First-principles data

When a sheet of PtSSe in Pm (1 layer) is calculated with r2SCAN+D3(BJ), the EA is 4.5 eV. We ran WC on CuIn₃La in I4mm (remark: doubtful: it includes the strain energy of another functional's geometry) and found that its formation energy is -0.4 eV/atom. We ran PBEsol on the (311) surface of blue gold (AuIn₂) (5.9 Å film) and found that its surface formation energy is 0.9 J/m^2. When the point defect Zn_Ag (site 1 of 2) in AgBa₂ in P31m (1 in 9) is calculated with HSE06, the substitution energy E_sub is 0.2 eV. We ran PBEsol on a (010) film of Ru₂V₃W (about 13 Å thick ({110} on the underlying cubic axes), with Co for the outermost Ru) and found that its work function Φ is 4.7 eV. We ran HSE06 on the neutral point defect Co_Nb (next to 1 Co and 7 Mo) in CoMo₅Nb₆ in C2/m (24-atom cell) and found that its electronic density of states near the Fermi level (within about 0.4 eV) is 0.582 states/eV per atom, its spin polarization near the Fermi level is 9.93 %, its total magnetic moment per cell is 4.42 μB and its largest local spin magnetic moment μ_spin is 2.172 μB. When the point defect Cd_In (site 2 of 7) in ordered In₀.₈₇₅Ga₀.₁₂₅Se₀.₇₅S₀.₂₅ in P3m1 (1 in 21) is calculated with rVV10 (remark: doubtful: the moment doesn't fit the electron count, so bands are partly filled on this k-mesh), the total magnetic moment per cell is 0.556 μB and the largest local spin magnetic moment μ_spin is 0.056 μB. We ran r²SCAN on chromium-site vanadium (site 1 of 2) in CCr₂Mo₂N₃ in P3m1 (25% V) and found that its lattice parameter a is 2.796 Å, its c lattice constant is 10.90 Å, its mean dopant-site bond length (CN = 6) is 2.096 Å and its volume change per atom is 0.967 %. We ran r²SCAN on As₂BiLa₄ in P2₁/m and found that its lattice parameter a is 4.439 Å, its lattice parameter b is 14.58 Å and its c lattice constant is 7.527 Å. We ran r²SCAN on AgCd₃Cu₂Mg₂ in C222 and found that its average distance between Cd and its 12 nearest neighbours is 2.908 Å. We ran r²SCAN on the (001) surface of AuBaMg₂ in Cmcm (4.2 Å film) and found that its computed E_gap is 0.0 eV. We ran r²SCAN on the point defect Ga_Au in AuC₃V₄ in P6₃/mmc (25% Ga) and found that its lattice parameter a is 2.918 Å, its c lattice constant is 22.91 Å, its mean dopant-site bond length (CN = 12) is 2.810 Å and its volume change per atom is -0.733 %. We ran BLYP on a (010) film of Ti5TaCo6 (about 12 Å thick ({110} on the underlying cubic axes), with Ir for the outermost Co) and found that its net magnetization is 0.2 Bohr magnetons per atom. When the (100) surface of In₃TiZr₄ in I4/mmm (4.3 Å film) is calculated with r²SCAN, the electronic density of states near the Fermi level (within about 0.2 eV) is 1.169 states/eV per atom. We ran PBEsol on the point defect Ga_Si in ZnSiO₃ (zinc metasilicate) in Ibam (1 in 12) and found that its total magnetic moment per cell is 0.901 μB and its largest local spin magnetic moment μ_spin is 0.199 μB. When the (001) surface of Bi₃Sr₂ in Pnna (9.9 Å film) is calculated with HSEsol, the electronic density of states near the Fermi level (within about 0.2 eV) is 0.378 states/eV per atom. When the point defect S_Se in a sheet of MgPSe₃ (1 in 24) is calculated with PBEsol, the computed maximum bandgap in the neighbourhood of the Fermi energy is 2.007 eV and the computed ε(lowest unoccupied) − ε(highest occupied) is 2.007 eV. When AlCu₂ in P-3m1 is calculated with r²SCAN, the lattice parameter a is 4.115 Å, the c lattice constant is 5.044 Å, the ρ_calc is 6.916 g/cm³, the average nearest-neighbor distance is 2.493 Å and the min. internuclear distance is 2.479 Å. We ran PBEsol on the neutral point defect Te_S (next to 2 Mo and 1 Re) in MoReS₂Te₂ in Imm2 (24-atom cell, from the pure elements) and found that its energy of formation is 1.2 eV. We ran LDA on the point defect B_C (next to 5 Al) in Al₄C₅Zr₂ in R-3m (1 in 15) (remark: doubtful: it includes the strain energy of another functional's geometry) and found that its substitution energy E_sub is 2.2 eV. When the (11-20) surface of ordered InTe₀.₄Se₀.₂S₀.₄ in R-3m (8.3 Å film) is calculated with PBEsol, the electronic density of states near the Fermi level (within about 0.2 eV) is 0.400 states/eV per atom. We ran PBEsol on Al₂C₂Ta₃Zr in P3m1 and found that its computed E_gap is 0.0 eV. When the neutral point defect Vac_Zr (4-fold site) in N₂TiZr₂ in C2/m (30-atom cell, from the pure elements) is calculated with HSE06 (remark: doubtful: it includes the strain energy of another functional's geometry), the energy of formation is 4.1 eV. When the (010) surface of Cu₂Ti in Cmcm (6.8 Å film) is calculated with PBEsol, the work function Φ is 4.4 eV. When BiCs₂LaSe₄ in P2/m is calculated with LAK, the orientationally averaged effective hole mass (harmonic average) is 0.621 m0. When SeSnTe in Pnma is calculated with WC, the electronic density of states near the Fermi level (within about 0.4 eV) is 0.282 states/eV per atom. When a neutral Ni vacancy (site 3 of 4) in LaY3Ni8 in Cm (36-atom cell, from the pure elements) is calculated with r2SCAN+rVV10, the energy of formation is 2.0 eV. We ran r²SCAN on beta-copper(II) pyrovanadate in C2/c (remark: not the ground state) and found that its bulk modulus B is 80 GPa. In experiments on it, the bulk modulus is 53.9 GPa (single crystal, single-crystal X-ray diffraction in helium). We ran HSE06 on the point defect I_Br in BrO₄Y₃ in Cmcm (16.7% I) and found that its computed maximum bandgap in the neighbourhood of the Fermi energy is 5.746 eV and its computed ε(lowest unoccupied) − ε(highest occupied) is 5.746 eV. We ran PET-MAD-S 1.6+D3(BJ) (machine-learned potential) on Mg2Cd3Hg3Se2Te6 in P1 and found that its speed of sound (shear waves, polycrystal) is 1.405 km/s and its ΘD (elastic) is 147.3 K. When the point defect Ga_Be (site 2 of 2) in BeP₂ (beryllium diphosphide) in C2/c (1 in 8) is calculated with r²SCAN, the lattice parameter a is 10.12 Å, the lattice parameter b is 10.10 Å, the c lattice constant is 7.980 Å, the mean dopant-site bond length (CN = 4) is 2.317 Å and the volume change per atom is 2.382 %. When the (11-20) surface of Co2MoSi3 in R3m (5.7 Å film) is calculated with HSEsol, the IP is 4.8 eV.